## intermetallic WPtCu in No. 129, (110)-plane biaxial strain: +1%
HSE06 results
atomic volume: 14 Å³/atom

## intermetallic BaLaIn₂ in No. 123
PET-OMAD-S (machine-learned potential) results
atomic volume: 33 Å³/atom

## PtSeSO₈ in No. 8, (010)-plane biaxial strain: -0.8%
PET-OMat-S+D3(BJ) (machine-learned potential) results
atomic volume: 14 Å³/atom

## GaAlNSb in No. 160
r2SCAN+SOC results
atomic volume: 19 Å³/atom

## CsRbGeBrCl₃ in No. 44
r2SCAN results
atomic volume: 35 Å³/atom

## L12 zirconium trialuminide in No. 221, P = 12 GPa
LDA results
atomic volume: 15 Å³/atom
measured: ZrAl3 (I4/mmm) at ambient pressure: volume 17.28 Å³/atom (diffraction)

## Zr₂PtS₂Se₄ in No. 156
r2SCAN+rVV10 results
atomic volume: 23 Å³/atom

## lanthanum iridium germanide LaIr₃Ge₂ in No. 191
MS-PBEl results
atomic volume: 17 Å³/atom

## intermetallic NbPd₂Al in No. 123, P = 6 GPa
PBEsol results
atomic volume: 14 Å³/atom

## potassium strontium cadmium chloride K₂SrCdCl₆ in No. 225
optB88-vdW results
atomic volume: 32 Å³/atom

## intermetallic InSn₃ in No. 139
MACE-MPA-0 (machine-learned potential) results
atomic volume: 28 Å³/atom

## AlB₂N₂P in No. 119, P = 20 GPa
LDA results
atomic volume: 8 Å³/atom

## intermetallic Nb₅Pb in No. 65
BEEF-vdW results
atomic volume: 19 Å³/atom

## LuMg5Pd3Zn3 in Imm2
SOGGA results
atomic volume: 17 Å³/atom

## intermetallic CaCdRuZn₃ in No. 160
PET-OMAD-S (machine-learned potential) results
atomic volume: 17 Å³/atom

## hafnium(IV) telluride in No. 186
r2SCAN+rVV10 results
atomic volume: 31 Å³/atom

## intermetallic ZrCu₂Ni₂Ga in No. 44
r2SCAN+rVV10 results
atomic volume: 13 Å³/atom

## Al₂Ge₂Se₃S in No. 42
PBEsol results
atomic volume: 22 Å³/atom

## molybdenum ruthenium iridium oxide MoRuIrO₆ in No. 156, (0001)-plane biaxial strain: +1%
mBEEF results
atomic volume: 10 Å³/atom

## dicopper selenide in No. 96
PBEsol results
atomic volume: 16 Å³/atom
measured: Cu2Se (F-43m): volume 16.60 Å³/atom (diffraction)

## Ir₄GeSi in No. 99
vdW-DF3-opt2 results
atomic volume: 15 Å³/atom

## intermetallic TaRhAuMn in No. 119
HSE06 results
atomic volume: 16 Å³/atom

## intermetallic MoPt₂Au₂ in No. 164, under uniaxial strain of +1% in the [11̄00] direction
vdW-DF3-opt1 results
atomic volume: 16 Å³/atom

## SnSi7 in P-4m2, -1.2% biaxial strain in the (001) plane
r2SCAN results
atomic volume: 21 Å³/atom

## MgCd₇SSe₇ in No. 156, (0001)-plane biaxial strain: -1.5%
HSE06 results
atomic volume: 28 Å³/atom

## InAl₄As₂Sb₃ in No. 8, under uniaxial strain of +1% in the [010] direction
PET-OMAD-S+D3(BJ) (machine-learned potential) results
atomic volume: 27 Å³/atom

## yttrium rhodium telluride YRhTe in No. 216
LDA results
atomic volume: 22 Å³/atom

## silver thallium gallium fluoride AgTl₂GaF₆ in No. 164
r2SCAN results
atomic volume: 18 Å³/atom

## zinc blende cadmium monosulfide in No. 216, under uniaxial strain of +1.5% in the [111] direction
Stillinger-Weber (force field) results
atomic volume: 25 Å³/atom
measured: unstrained CdS (F-43m): volume 24.81 Å³/atom (diffraction)

## SiGe in No. 44, (001)-plane biaxial strain: -2.4%
PET-OMat-S (machine-learned potential) results
atomic volume: 22 Å³/atom

## B₄N₃P in No. 8, (001)-plane biaxial strain: -0.5%
PET-MAD-S 1.6 (machine-learned potential) results
atomic volume: 7 Å³/atom

## strontium cadmium oxide SrCdO₂ in No. 123
r2SCAN+D3(BJ)-ATM results
atomic volume: 15 Å³/atom